Computed values

zinc blende indium bismuthide; GGA-PBEsol; electronic DOS in a window of about ±0.2 eV centered on the Fermi energy: 0.104 states/eV per atom; G_VRH: 13.98 GPa; Young's modulus (Voigt–Reuss–Hill average): 37.10 GPa; Poisson's ratio (Voigt–Reuss–Hill average): 0.327; longitudinal acoustic velocity (polycrystalline average): 2.770 km s⁻¹; polycrystalline shear wave velocity: 1.406 km s⁻¹
Ti6N [Cmmm]; MS-PBEl; average volume per atom: 15.3 Å^3/atom
Al6WO12 [R-3], at 4 GPa; DSH; calculated bandgap energy: 5.84 eV
Ba2LaZrO6 [C2/m]; optB88-vdW; electronic DOS in a window of about ±0.2 eV centered on the Fermi energy: 1.079 states/eV per atom
SrIn2Se4 [I422], with the lattice vectors of CaIn2Se4; evGW0@r2SCAN; calculated lowest direct band-gap energy E_dir: 3.249 eV
MgPbSe2 [P-3m1]; PET-OMAD-S (machine-learned potential); ΔHf: -0.84 eV atom⁻¹
Ca2IrCuN2 [Pmmm]; WC (remark: doubtful: it includes the strain energy of another functional's geometry); ΔHf: -0.66 eV atom⁻¹
Sr2AuN [R-3m]; WC; average volume per atom: 23.4 Å^3/atom; vs measured: Sr2AuN (Cmcm): volume 23.61 Å³/atom (diffraction)